Calculated properties

ScGaN2 (P3m1) by DFT (PBEsol) (remark: without LO-TO splitting) -> ω_max(Γ) 617 1/cm
PtCuAg (F-43m) by DFT (r2SCAN) (remark: without LO-TO splitting) -> ω_max(Γ) 222 1/cm
titanium (P6/mmm) by GFN1-xTB (tight binding) (remark: without LO-TO splitting) -> ω_max(Γ) 281 1/cm
zinc-blende gallium arsenide (F-43m), uniaxial strain ε = -2.4% along [110] by PET-OMAD-S (machine-learned potential) (remark: without LO-TO splitting) -> ω_max(Γ) 262 1/cm [lab value: unstrained GaAs (F-43m): highest zone-centre phonon = 269 cm⁻¹ (far-infrared ellipsometry)]
wurtzite zinc telluride, uniaxial strain ε = +1.6% along [0001] by DFT (PBEsol) (remark: without LO-TO splitting) -> ω_max(Γ) 183 1/cm [lab value: unstrained ZnTe (zinc blende, F-43m): highest zone-centre phonon = 177 cm⁻¹ (single crystal, 300 K, off-resonance Raman)]
SnNaN (P6_3mc) by DFT (PBEsol) (remark: without LO-TO splitting) -> ω_max(Γ) 522 1/cm
B1 rubidium fluoride by DFT (PBEsol) (remark: without LO-TO splitting) -> ω_max(Γ) 147 1/cm [lab value: highest zone-centre phonon = 156 cm⁻¹ (far-infrared reflection)]
cadmium chloride (R-3m), under uniaxial strain of +2.4% in the [11-20] direction, other dimensions fixed by PET-MAD-S 1.6+D3(BJ) (machine-learned potential) (remark: without LO-TO splitting) -> ω_max(Γ) 229 1/cm
ordered AlAs0.5Sb0.5 (P-4m2), under biaxial strain of +2% in the (001) plane, other dimensions fixed by rSCAN (remark: without LO-TO splitting) -> ω_max(Γ) 349 1/cm
beta-tin (I4_1/amd) by DFT (r2SCAN) (remark: without LO-TO splitting) -> ω_max(Γ) 127 1/cm [lab value: highest zone-centre phonon = 125.1 cm⁻¹ (beta-Sn, body-centred tetragonal, 300 K, Raman scattering)]
B2 MgAu (Pm-3m) by PET-OMat-S (machine-learned potential) (remark: without LO-TO splitting) -> ω_max(Γ) 188 1/cm
AlRu2Ta (P4/mmm) by DFT (PBEsol) (remark: without LO-TO splitting) -> ω_max(Γ) 326 1/cm
Pt2Si3 (P-3m1) by DFT (PBEsol) (remark: without LO-TO splitting) -> ω_max(Γ) 320 1/cm
cadmium dolomite (Cd0.5Mg0.5CO3) by DFT (PBEsol) (remark: without LO-TO splitting) -> ω_max(Γ) 1422 1/cm
LiBC (P63/mmc), at 6 GPa by DFT (PBEsol) (remark: without LO-TO splitting) -> ω_max(Γ) 1214 1/cm [lab value: LiBC (hexagonal, ordered B-C layers, P63/mmc) at ambient pressure: highest zone-centre phonon = 1180 cm⁻¹ (infrared reflectivity)]
WTaC (P3m1) by PET-OMAD-S (machine-learned potential) (remark: without LO-TO splitting) -> ω_max(Γ) 672 1/cm
MoWC (P3m1), in the HfMoC lattice by PET-OMat-S (machine-learned potential) (remark: without LO-TO splitting) -> ω_max(Γ) 549 1/cm
Mo2NbTi (Fm-3m) by MACE-MPA-0 (machine-learned potential) (remark: without LO-TO splitting) -> ω_max(Γ) 239 1/cm
ordered In0.5Sc0.5N (P-4m2) by revPBE (remark: without LO-TO splitting) -> ω_max(Γ) 559 1/cm
rock-salt PbSe (Fm-3m), at 6 GPa by PET-OMAD-S (machine-learned potential) (remark: without LO-TO splitting) -> ω_max(Γ) 91 1/cm [lab value: PbSe (Fm-3m) at ambient pressure: zone-centre TO phonon = 5.4 meV (far-infrared reflection)]
B1 cadmium oxide, +1.5% (111) biaxial strain by SevenNet-0 (machine-learned potential) (remark: without LO-TO splitting) -> ω_max(Γ) 231 1/cm [lab value: unstrained CdO (rocksalt, Fm-3m): highest zone-centre phonon = 262 cm⁻¹ (infrared measurements)]
rock-salt lanthanum monoselenide by DFT-LDA (remark: without LO-TO splitting) -> ω_max(Γ) 193 1/cm
cadmium sulfate (I-4) by DFT (PBEsol) (remark: without LO-TO splitting) -> ω_max(Γ) 1050 1/cm
VTaN2 (P-6m2) by DFT (PBEsol) (remark: without LO-TO splitting) -> ω_max(Γ) 684 1/cm